Computed values

Crystal, Symmetry, System, Functional, Remark, Result, lab value
hexagonal CoP, No. 194, -, AM05, -, mean atomic volume 12 Å^3/atom, CoP (Pnma): volume = 11.66 Å³/atom (diffraction)
monoclinic Mg2CdZn3O6, No. 8, under uniaxial strain of -0.75% in the [001] direction, GGA-PBEsol, -, effective mass of electrons 0.20 m₀, -
hexagonal SnSiO4, No. 186, -, GGA-PBEsol, -, ΔE_f -2.0 eV/atom, -
hexagonal SnTe, No. 194, starting from the wurtzite structure, GGA-PBEsol, -, theoretical E_gap 0.3 eV, "SnTe (phase not stated): band gap = 0.3 eV (8e+20 carriers per cm³, 4.2 K, p-type, tunnelling)"
AlB3N2P2, -, "nanosheet, ε_biax = +3% in plane", HSE, doubtful, CBM depth below vacuum 3.2 eV, -
zinc-blende AlP, F-43m, -1.6% biaxial strain in the (001) plane, GW (G0W0 from PBE), -, theoretical minimum direct band gap 4.079 eV, unstrained AlP (F-43m): smallest direct gap = 3.6 eV (298 K)
C40 TaSi2, -, under uniaxial strain of -1.5% in the [1-100] direction, GGA-PBEsol, -, mean atomic volume 14 Å^3/atom, unstrained TaSi2 (P6422): volume = 14.47 Å³/atom (diffraction)
monoclinic W3HfSe5Te3, No. 6, -, PBE+D3(BJ), -, average Hf-site bond length (6 nearest neighbors) 2.646 Å, -
Pb3SnSe4, P4/mmm, -, SevenNet-0 (machine-learned potential), -, Hill-averaged shear modulus G_H 18.46 GPa; Hill Young's modulus E_H 48.25 GPa; C11 65.62 GPa; C12 45.90 GPa; C13 13.19 GPa; C33 98.71 GPa, -
rhombohedral Cd3Zn2Se5, No. 160, "(11-20) biaxial strain, ε = +1%", GGA-PBEsol, -, "hole conductivity effective mass (directional harmonic mean) 0.170 m₀; energy relative to the unstrained structure 1.277 meV per atom; average in-plane normal stress (+ tensile, − compressive) 0.920 GPa", -
orthorhombic InGaSeTe, No. 57, -, LDA, -, mean atomic volume 26 Å^3/atom, -
trigonal HgZn2SeTe2, No. 156, "+4.5% biaxial strain parallel to (10-10), zero out-of-plane strain", r²SCAN, -, lowest optical phonon frequency at Γ (imaginary shown as negative) 27.40 cm-1, -
orthorhombic Al2ZrO5, No. 63, applied [100]–[001] shear of +2.25%, PBE0@PBE, -, theoretical minimum direct band gap 7.682 eV, -
rhombohedral ScInGa2O6, No. 146, at a pressure of 12 GPa, GGA-PBEsol, doubtful, hole conductivity effective mass (directional harmonic mean) 2.843 m₀, -
cubic Sr2HfPbO6, No. 225, -, r²SCAN, -, hole conductivity effective mass (directional harmonic mean) 1.259 m₀, -
orthorhombic PtIrSi2, No. 31, "(001) biaxial strain, ε = -2%", PET-OMat-S (machine-learned potential), -, "energy relative to the unstrained structure 14.23 meV per atom; average in-plane normal stress (+ tensile, − compressive) -7.770 GPa", -